First-principles data

At the r2SCAN level, LiGdGa (P-62m) shows a calculated density of 5.92 g/cm^3, a decomposition energy ΔEd (compound minus competing phases) of 50 meV/atom, a cohesive energy of 3.23 eV/atom and a DOS at the Fermi level of 0.58 per eV per atom.

At the r2SCAN level, Sc2Hf2Os3Pt (P4/mmm) shows a cell volume per atom of 17.0 Å3/atom.

According to r2SCAN+U, MnO(SeO4) (C2/c) has a maximum local magnetic moment of 2.31 μ_B, a magnetic polarization J of 0.00 T and an energy advantage of parallel spin alignment over the best alternative arrangement of -63 meV per magnetic atom.

According to optB86b-vdW, LuAuO (P4/nmm) has a calculated density of 12.85 g/cm^3, a decomposition energy ΔEd (compound minus competing phases) of 81 meV/atom and a DOS at the Fermi level of 0.08 per eV per atom.

At the r2SCAN level, sodium gallium hydride (NaGaH4) (Cmcm) shows a ΔHf of -0.07 eV/atom.

According to PBE, vacancy-ordered double perovskite rubidium hexachloropalladate (Fm-3m) has a cell volume per atom of 29.5 Å3/atom. Experimentally, it has a volume of 27.69 Å³/atom (diffraction).

According to HSE06, Sc2BPS6 (R3) has a calculated Eg^dir of 2.55 eV.

At the HSE06 level, Rb2C2O4 (Cmmm) shows a calculated band gap of 4.60 eV.